r2SCAN+U+rVV10 predicts that triclinic nickel metavanadate has a four-phonon contribution to the total scattering rate of heat-carrying phonons at 300 K (BTE, r2SCAN+U) of 5.0 % and a mean free path at which the normalized cumulative κ$_{ph}$ reaches 0.5 at 300 K in r²SCAN+U BTE calculations of 38.7 nm.
AMSET without the carriers' screening of phonons (r2SCAN's bands fitted to HSE06's, with spin-orbit coupling) gives HgCd3S4 (P-43m) a Fröhlich scattering fraction for electrons in the impurity-free crystal at 600 K of 95 %, an n-type power factor anisotropy at 600 K (AMSET, best-axis peak over worst-axis value at the same doping) of 1.0, an AMSET power factor at 600 K and optimal electron doping along the most favourable axis of 2.9 μW/(cm K²), an electrical conductivity at an electron concentration of 10¹⁹ cm⁻³ and 600 K (AMSET) of 107 S/cm and an AMSET-calculated mobility at 600 K for an electron concentration of 10¹⁹ cm⁻³ of 67 cm2/V·s.
r2SCAN+DMFT at 600 K with a fixed double counting, paramagnetic, from the conductivity under 0.5 eV gives MnFeB (C2/m) a DMFT plasma frequency from the optical conductivity below 0.5 eV of 4.85 eV.
DFT-r2SCAN gives tetragonal CaCd$_4$O$_5$ (I4/m) a net spin moment of 0.00 μB/atom.
r2SCAN+rVV10 predicts that Li2B2S5 (Cmcm) has a V/N of 19.2 Å³ per atom. Experimentally, it has a volume of 19.45 Å³/atom (diffraction).
Boltzmann equation in PET-MAD, on a structure that the potential relaxed and DFT didn't gives tetragonal AgGaSe$_2$ (silver gallium diselenide) (I$\bar{4}$2d) (temperature: 300, grain: 20) a wave-like tunneling fraction of κ$_L$ at 300 K from the Boltzmann transport equation with a machine learning potential of 13.04 %, a relative weight of the four-phonon channel in the scattering of phonons that carry heat, from MLIP-based Boltzmann transport at 300 K of 27.9 %, a phonon mean free path at 50% cumulative lattice thermal conductivity at 300 K (BTE, machine-learning potential) of 10.0 nm, a lattice thermal conductivity κ$_a$ at 300 K (Boltzmann transport, ML potential) of 0.95 W m-1 K-1, a lattice thermal conductivity along the b axis at 300 K from the Boltzmann transport equation with a machine-learning potential of 0.95 W m-1 K-1 and a c-axis lattice thermal conductivity at 300 K from the Boltzmann transport equation with a machine-learned potential of 0.83 W m-1 K-1. In the lab, AgGaSe2 (I-42d) shows a thermal conductivity of 1.1 W/(m K) (single crystal, in the basal plane) and a thermal conductivity of 1 W/(m K) (single crystal, along c).
DFT-r2SCAN gives orthorhombic Ta$_3$S$_2$ (Aem2) a bulk elastic modulus of 129 GPa.
r2SCAN+U gives monoclinic Fe$_3$(P$_2$O$_7$)$_2$ (P2$_1$/c) a G of 53 GPa and a tensile modulus of 130 GPa.
DFT-r2SCAN gives rhombohedral Sc$_5$Ti$_3$N$_8$ (R$\bar{3}$m) a V/N of 10.5 Å³ per atom.
DFT-r2SCAN predicts that Rb2Sb4O11 (C2/m) has a κ$_{lat}$ along the a axis at 300 K from the phonon Boltzmann equation in r2SCAN of 1.73 W m-1 K-1, a κ$_{lat}$,b (300 K, BTE, r2SCAN) of 2.05 W m-1 K-1, a r2SCAN BTE lattice thermal conductivity along c at 300 K of 2.23 W m-1 K-1, a Λ at κ$_{cum}$/κ$_L$ = 0.5 (r2SCAN phonon BTE, 300 K) of 7.3 nm, an average LTC at 300 K excluding isotope scattering, from r2SCAN Boltzmann transport calculations of 2.03 W m-1 K-1 and a 4-phonon to total scattering rate ratio for heat-carrying modes (phonon BTE, r2SCAN, 300 K) of 13.0 %.
r2SCAN+rVV10 gives the (11$\bar{1}$) monoclinic SnTe$_5$ surface (P2/m) a work function Φ of 4.89 eV.
DFT-r2SCAN gives orthorhombic Y$_{12}$Cu$_5$In (Immm) a V/N of 26.0 Å³ per atom.